When A15 Nb3Rh (-2% (111) biaxial strain) is calculated with DFT-HSE06, the volume is 16 Å³ per atom. When unstrained Nb3Rh (Pm-3n) is measured, the volume is 16.73 Å³/atom (diffraction).
When Ti8Mo2CuNi (space group I4/mmm) is calculated with DFT-PBEsol, the volume is 15 Å³ per atom.
When Pd8NiPt (space group Cmmm) is calculated with DFT-HSE06, the calculated band gap is 0.0 eV.
When HgIn2Se2 (space group R-3m) is calculated with MS2, the hole mass (harmonic mean over directions) is 0.565 m_e.
We ran HISS on Ba2SrCa3As6 (space group R32) and found that its volume is 31 Å³ per atom.
We ran DFT-PBEsol on Sr2HfZrP4 (space group P2/m) and found that its calculated band gap is 0.0 eV.
We ran MACE-MPA-0 (machine-learned potential) on BaCaAgBi (space group F-43m) and found that its lowest optical phonon at the zone centre (negative if imaginary) is 61.01 cm⁻¹.
We ran PET-OMAD-S (machine-learned potential) on Li2PdIn (space group F-43m) (remark: without LO-TO splitting) and found that its highest zone-center phonon frequency is 378 cm⁻¹.
When Cs2WO2S2 (space group C2/c) is calculated with DFT-HSE06, the volume is 31 Å³ per atom.
When LiHgBiF6 (space group P3) is calculated with HSE06+BSE, the binding energy of the lowest direct exciton is 1.261 eV, the energy of the lowest bright exciton is 4.437 eV and the refractive index at 589 nm with excitons is 1.943.
When A15 Ta3Au (space group Pm-3n) (-1% (001) biaxial strain) is calculated with DFT-r2SCAN, the volume is 17 Å³ per atom. In the lab, unstrained Ta3Au (Pm-3n) shows a volume of 17.78 Å³/atom (diffraction).
We ran PET-OMat-S (machine-learned potential) on MgLaCu2Al (space group I-4m2) and found that its volume is 20 Å³ per atom.
When Mg6CdO7 (space group Immm) is calculated with DFT-r2SCAN, the mean electron effective mass is 0.41 electron masses.
We ran DFT-r2SCAN on KGaSSe (space group C2/m) (remark: doubtful) and found that its hole mass (harmonic mean over directions) is 0.486 m_e.
We ran optPBE-vdW on MgCu4Zn2Ga (space group P4/mmm) and found that its formation energy is -0.1 eV per atom.
We ran rVV10 on Cr2CSn (space group P63/mmc) and found that its net magnetic moment is 0.5 μB per atom.
We ran DFT (LDA) on Cs2ThCl4IBr (space group Cm) and found that its calculated band gap is 3.8 eV.
We ran DFT-HSE06 on BaLa3Pd (space group Pm-3m) and found that its density of states within about 0.2 eV of the Fermi level is 1.782 states/eV per atom.
We ran DFT-HSE06 on SiGe (space group R-3m) and found that its calculated band gap is 0.8 eV. As measured, Si0.5Ge0.5 (alloy, amorphous) has an optical gap of 1.43 eV (film, hydrogenated a-Si,Ge:H, about 50 at.% Ge, magnetron sputtered, Tauc plot).
We ran DFT-r2SCAN on TiVWN3 (space group P-6) and found that its formation energy is -1.2 eV per atom.
When Mg3BN3 (space group P4/mmm) (+1.5% (001) biaxial strain) is calculated with DFT-r2SCAN, the volume is 11 Å³ per atom. In experiments on unstrained Mg3BN3 (P63/mmc), the volume is 12.46 Å³/atom (diffraction).
We ran DFT-PBEsol on Cu3Sn2Pb (space group R32) and found that its density of states within about 0.4 eV of the Fermi level is 0.354 states/eV per atom.
When PbSi7C2Ge6 (space group Imm2) (uniaxial strain ε = +0.8% along [001]) is calculated with DFT-r2SCAN (remark: without LO-TO splitting), the highest zone-center phonon frequency is 629 cm⁻¹.
We ran DFT-r2SCAN on CsH2I (space group Pmmn) (+0.8% (001) biaxial strain) and found that its longest distance from Cs to its first shell of neighbours is 4.206 Å and its strain normal to the (001) plane is -0.617 %.
We ran DFT-HSE06 on Mg7Se2Te5 (space group R3m) (shear strain of +3.6% between the [11-20] and [0001] directions) and found that its mean distance to the nearest neighbour is 2.695 Å, its shortest distance from Mg to its first shell of neighbours is 2.576 Å and its longest distance from Mg to its first shell of neighbours is 2.796 Å.
When CdSe (space group R3m) (uniaxial [1-100] strain of -3%, laterally clamped) is calculated with Stillinger-Weber (force field), the energy relative to the unstrained cell is 7.849 meV/atom and the uniaxial stress, positive in tension is -3.070 GPa.
When BaIrNiZn (space group R3m) is calculated with DFT-PBEsol, the formation energy is -0.2 eV per atom.
We ran HSE12s+SOC on SrCu2Te2 (space group I4/mmm) (uniaxial [100] strain of +2.4%, laterally clamped) (remark: without LO-TO splitting) and found that its highest zone-center phonon frequency is 133 cm⁻¹.
When In3Sb2 (space group P-3m1) is calculated with DFT (LDA), the density of states within about 0.2 eV of the Fermi level is 0.346 states/eV per atom.
We ran DFT-PBEsol on Y2Mn4Sn3Si (space group Amm2) (remark: not the ground state) and found that its energy of mixing from YMn2Si2 and YMn2Sn2 in the I4/mmm structure is 11.99 meV/atom, its Poisson's ratio (Hill average) is 0.342, its longitudinal speed of sound in a polycrystal is 4.717 km/s, its transverse speed of sound in a polycrystal is 2.314 km/s and its elastic Debye temperature is 292.0 K.
We ran DFT-HSE06 on Hf2ZrSe5S (space group Cm) and found that its calculated band gap is 1.2 eV.
When TaNiP (space group P63/mmc) is calculated with DFT-PBEsol, the lowest optical phonon at the zone centre (negative if imaginary) is 89.78 cm⁻¹, the resistivity from phonons at 300 K (in the basal plane) is 77.03 μΩ cm, the resistivity from phonons at 300 K (along c) is 88.74 μΩ cm, the electron-phonon coupling constant λ is 0.377 and the electrons' mean free path at 300 K is 3.658 nm.